DFT results

RuCoSi4 (P4/mmm)
functional: PET-OMat-S (machine-learned potential)
lowest ω_opt(Γ) (< 0 if imaginary): 144.9 cm^-1

SiWO5 (Amm2)
functional: MACE-MPA-0 (machine-learned potential)
lowest ω_opt(Γ) (< 0 if imaginary): -130.5 cm^-1

MgBrI (P3m1), +0.8% uniaxial strain along [11-20]
functional: PET-MAD-S 1.6+D3(BJ) (machine-learned potential)
lowest ω_opt(Γ) (< 0 if imaginary): 80.56 cm^-1

Pt3NiGe2Si2 (Pm)
functional: SevenNet-l3i5 (machine-learned potential)
lowest ω_opt(Γ) (< 0 if imaginary): 37.04 cm^-1

alpha-CsPbI3 (Pm-3m), at 4 GPa
functional: PBE+D3(BJ)
lowest ω_opt(Γ) (< 0 if imaginary): -38.14 cm^-1

TiO2 (P42/nmc), on the lattice of HfO2
functional: DFT-PBEsol
lowest ω_opt(Γ) (< 0 if imaginary): -124.1 cm^-1

gallium aluminum nitride (GaAlN2) (P3m1)
functional: DFT-PBEsol
lowest ω_opt(Γ) (< 0 if imaginary): 181.2 cm^-1
direction-averaged optical dielectric constant: 5.129
directionally averaged long-wavelength refractive index: 2.265
signed birefringence (n_ε − n_ω): 0.040
expt.: Al0.5Ga0.5N (alloy, P63mc): electronic permittivity = 4.4 (film, in the basal plane, infrared ellipsometry)

delafossite AgInO2 (R-3m)
functional: PBE+D4
lowest ω_opt(Γ) (< 0 if imaginary): 74.27 cm^-1

Fe-Pt-Ni compound Fe6PtNi (P-6m2)
functional: MACE-MPA-0 (machine-learned potential)
lowest ω_opt(Γ) (< 0 if imaginary): 70.00 cm^-1

NaBiSe2 (R-3m), on the lattice of AgBiSe2
functional: PET-MAD-S 1.6 (machine-learned potential)
lowest ω_opt(Γ) (< 0 if imaginary): 77.34 cm^-1

Al6PAs5 (Pm)
functional: DFT-PBEsol
lowest ω_opt(Γ) (< 0 if imaginary): 65.00 cm^-1
direction-averaged optical dielectric constant: 9.349
directionally averaged long-wavelength refractive index: 3.058

Cu3TeS3Cl (R3m)
functional: DFT-PBEsol
lowest ω_opt(Γ) (< 0 if imaginary): 55.16 cm^-1

zirconium titanium oxide (ZrTiO4) (Cmmm), +1.6% biaxial strain in the (100) plane, other dimensions held
functional: rigid-ion Morse (force field)
lowest ω_opt(Γ) (< 0 if imaginary): 154.4 cm^-1

platinum nickel germanide (PtNiGe) (Pm)
functional: SevenNet-0 (machine-learned potential)
lowest ω_opt(Γ) (< 0 if imaginary): 41.81 cm^-1

fluorite-type CoSi2 (Fm-3m), +2% biaxial strain in the (001) plane, other dimensions held
functional: SevenNet-l3i5 (machine-learned potential)
lowest ω_opt(Γ) (< 0 if imaginary): 245.6 cm^-1

magnesium cadmium zinc oxide (Mg2CdZnO4) (Pm), +2% biaxial strain in the (001) plane
functional: DFT-PBEsol
lowest ω_opt(Γ) (< 0 if imaginary): 82.46 cm^-1

GeSi3O8 (Immm)
functional: rigid-ion Morse (force field)
lowest ω_opt(Γ) (< 0 if imaginary): 182.2 cm^-1

calcium aluminum zirconium oxide (CaAl2ZrO6) (R32)
functional: SevenNet-0+D3(BJ) (machine-learned potential)
lowest ω_opt(Γ) (< 0 if imaginary): -201.0 cm^-1

Zr-Sn compound Zr3Sn (Fm-3m)
functional: SevenNet-0 (machine-learned potential)
lowest ω_opt(Γ) (< 0 if imaginary): 108.9 cm^-1

Pd3Au3Sn2 (P-6m2)
functional: MACE-MPA-0 (machine-learned potential)
lowest ω_opt(Γ) (< 0 if imaginary): 13.59 cm^-1

Al4PAs2Sb (P3m1)
functional: PET-MAD-S 1.6 (machine-learned potential)
lowest ω_opt(Γ) (< 0 if imaginary): 53.71 cm^-1

lithium niobium bismuth oxide (Li2NbBiO6) (R3)
functional: DFT (LDA)
lowest ω_opt(Γ) (< 0 if imaginary): 125.7 cm^-1
direction-averaged optical dielectric constant: 5.596
directionally averaged long-wavelength refractive index: 2.366

potassium silver manganese sulfide (KAgMnS2) (I-4m2)
functional: PET-OMat-S (machine-learned potential)
remark: not the ground state
lowest ω_opt(Γ) (< 0 if imaginary): 49.70 cm^-1

SnSeTe, sheet, on the lattice of MoSeTe
functional: DFT-PBEsol
lowest ω_opt(Γ) (< 0 if imaginary): 32.04 cm^-1

thallium gallium telluride (TlGaTe2) (R-3m)
functional: DFT-PBEsol
lowest ω_opt(Γ) (< 0 if imaginary): 53.22 cm^-1

2H-SiC, +2.4% biaxial strain in the (10-10) plane, other dimensions held
functional: GFN1-xTB (tight binding)
lowest ω_opt(Γ) (< 0 if imaginary): 236.1 cm^-1

tin germanide (SnGe3) (P-3m1), -1.6% biaxial strain in the (0001) plane
functional: DFT-PBEsol
lowest ω_opt(Γ) (< 0 if imaginary): 34.91 cm^-1

SnWO5 (I4mm)
functional: PET-MAD-S 1.6 (machine-learned potential)
lowest ω_opt(Γ) (< 0 if imaginary): -163.2 cm^-1

1T-SnSSe, +2.4% biaxial strain in the (0001) plane
functional: PBE+D3(BJ)
lowest ω_opt(Γ) (< 0 if imaginary): 141.2 cm^-1

Mg-Li-Bi compound MgLiBi (F-43m)
functional: r2SCAN+D3(BJ)
lowest ω_opt(Γ) (< 0 if imaginary): 129.2 cm^-1

lanthanum aluminum indium nitride (LaAlInN3) (P3m1), on the lattice of YAlInN3
functional: DFT-PBEsol
lowest ω_opt(Γ) (< 0 if imaginary): 70.89 cm^-1

rubidium calcium hydride (Rb2CaH4) (I4/mmm), -3% biaxial strain in the (110) plane, other dimensions held
functional: WC
lowest ω_opt(Γ) (< 0 if imaginary): 58.80 cm^-1